Ca3Zn2Ga9 [C2/m], Zr substituting for Ca (12-fold site), 1 in 6
functional: DFT-HSE06
DOS within ~0.4 eV of EF: 0.270 states/eV per atom

η-manganese(II) nitride
functional: DFT-PBEsol
DOS within ~0.4 eV of EF: 0.647 states/eV per atom
largest local magnetic moment (spin contribution): 2.435 μB
lab value: ordered moment = 3.4 μB (for Mn, 11 K, neutron powder diffraction)

Ag15Pt19Zn2 [Cm, no. 8], widely separated impurity pair
functional: BEEF-vdW
DOS within ~0.4 eV of EF: 0.705 states/eV per atom

HfS2SnTe2 [Imma, no. 74]
functional: MS2
DOS within ~0.4 eV of EF: 0.258 states/eV per atom

C2N5V3W4 [P3m1, no. 156], Si_C (site 1 of 2), 25% Si doping
functional: mBEEF
DOS within ~0.4 eV of EF: 0.365 states/eV per atom

rock-salt ScSe [Fm-3m], I substituting for Se, 1 in 16
functional: DFT-PBEsol
DOS within ~0.4 eV of EF: 0.626 states/eV per atom

Al5Mn2 [R-3m, no. 166], vanadium replacing Mn, substituted fraction x = 1/8
functional: DFT (LDA)
DOS within ~0.4 eV of EF: 0.603 states/eV per atom
largest local magnetic moment (spin contribution): 0.000 μB

Mo5N6W [R32, no. 155], Vac_W×, 48-atom host supercell
functional: DFT (LDA)
DOS within ~0.4 eV of EF: 0.499 states/eV per atom

BPd4Pt2Y2 [I4/mmm, no. 139], Vac_Pd×, 36-atom host supercell
functional: r2SCAN+rVV10
DOS within ~0.4 eV of EF: 0.323 states/eV per atom

GaN2NiTi4 [P-6m2, no. 187], Cd_Ga, substituted fraction x = 1/4
functional: DFT (LDA)
DOS within ~0.4 eV of EF: 0.681 states/eV per atom

MnRh5Se8 [I-4m2, no. 119], S_Se (next to 4 Rh), substituted fraction x = 1/16
functional: DFT-r2SCAN
remark: doubtful
DOS within ~0.4 eV of EF: 0.345 states/eV per atom
DOS spin polarization near EF: 18.72 %
total magnetization of the cell: 4.016 μB
largest local magnetic moment (spin contribution): 4.078 μB

NbPd2Pt5 [I4/mmm, no. 139], Ta_Nb, substituted fraction x = 1/5
functional: r2SCAN-L
DOS within ~0.4 eV of EF: 0.872 states/eV per atom

CoSbZn [F-43m, no. 216], P_Sb, substituted fraction x = 1/8
functional: DFT-r2SCAN
DOS within ~0.4 eV of EF: 0.695 states/eV per atom

ScAg4 [I4/m], Pb substituting for Ag, 4.17% Pb
functional: DFT (LDA)
DOS within ~0.4 eV of EF: 0.324 states/eV per atom

CNbTi [R-3m, no. 166]
functional: MGGAC
DOS within ~0.4 eV of EF: 0.617 states/eV per atom

Ni4Ti3 [R-3, no. 148], Cr_Ti, substituted fraction x = 1/12
functional: DFT-PBEsol
DOS within ~0.4 eV of EF: 0.873 states/eV per atom
DOS spin polarization near EF: 1.11 %
total magnetization of the cell: 2.455 μB
largest local magnetic moment (spin contribution): 2.069 μB

Al2Ti3Zn [P4/mmm, no. 123], Pb_Al, substituted fraction x = 1/18
functional: DFT-PBEsol
DOS within ~0.4 eV of EF: 0.899 states/eV per atom

Sc6HfZr [Pmm2]
functional: DFT-PBEsol
DOS within ~0.4 eV of EF: 1.494 states/eV per atom
G_VRH: 38.90 GPa
Hill Young's modulus EH: 98.09 GPa
Γ-point frequency of the computational cell's topmost phonon branch: 216.4 cm-1
enthalpy of mixing ΔH_mix from the Pmmn end members Sc3Zr and Sc3Hf: 0.411 meV per atom
ν (Hill average): 0.261

AgInMg3 [Pm-3m, no. 221], Vac_Mg× (14-fold site), 30-atom host supercell
functional: TM
DOS within ~0.4 eV of EF: 0.344 states/eV per atom

As2Ga3In3N4 [Cm, no. 8], Vac_In× (next to 1 N), 36-atom host supercell
functional: DFT-r2SCAN
DOS within ~0.4 eV of EF: 0.114 states/eV per atom

Ba3NaNb2O9 [P-3m1, no. 164]
functional: MGGAC
DOS within ~0.4 eV of EF: 0.647 states/eV per atom

In5Ir [Pmma, no. 51], Vac_In× (site 3 of 4), 24-atom host supercell
functional: DFT-PBEsol
DOS within ~0.4 eV of EF: 0.415 states/eV per atom

HfNi2Si2 [I4/mmm], Au substituting for Hf, 1 in 5
functional: DFT (LDA)
DOS within ~0.4 eV of EF: 0.524 states/eV per atom

Cu2AsO4 [I41/amd], neutral Cu vacancy, 28-atom cell
functional: DFT-PBEsol
DOS within ~0.4 eV of EF: 0.278 states/eV per atom
DOS spin polarization near EF: -46.32 %
total magnetization of the cell: 4.952 μB
largest local magnetic moment (spin contribution): 0.491 μB